## double perovskite Ba₂CdO₆W
LDA+U results
remark: without LO-TO splitting
top zone-centre optical mode: 865 cm⁻¹
measured: highest zone-centre phonon = 845 cm⁻¹ (powder, Raman)

## ordered Ta₀.₅Nb₀.₅Ir₅ (C2/m, no. 12)
DFT-HSE06 results
remark: without LO-TO splitting
top zone-centre optical mode: 232 cm⁻¹

## Fe₂MnNi₂Pt (P2/m, no. 10)
PET-OMat-S (machine-learned potential) results
remark: without LO-TO splitting
top zone-centre optical mode: 276 cm⁻¹

## SiSnTaZr (P3m1, no. 156)
PET-MAD-S 1.6 (machine-learned potential) results
remark: without LO-TO splitting
top zone-centre optical mode: 437 cm⁻¹

## LaPdAs (I41md)
BEEF-vdW results
remark: without LO-TO splitting
top zone-centre optical mode: 218 cm⁻¹

## PbRb₂Se₂ (Ibam, no. 72)
PET-OMAD-S (machine-learned potential) results
remark: without LO-TO splitting
top zone-centre optical mode: 153 cm⁻¹

## Cd₅Pb₃S₇Te (Cm, no. 8)
MACE-MPA-0 (machine-learned potential) results
remark: without LO-TO splitting
top zone-centre optical mode: 262 cm⁻¹

## Ag₂CsSe₂Tl (P3̄m1, no. 164)
PET-OMat-S (machine-learned potential) results
remark: without LO-TO splitting
top zone-centre optical mode: 137 cm⁻¹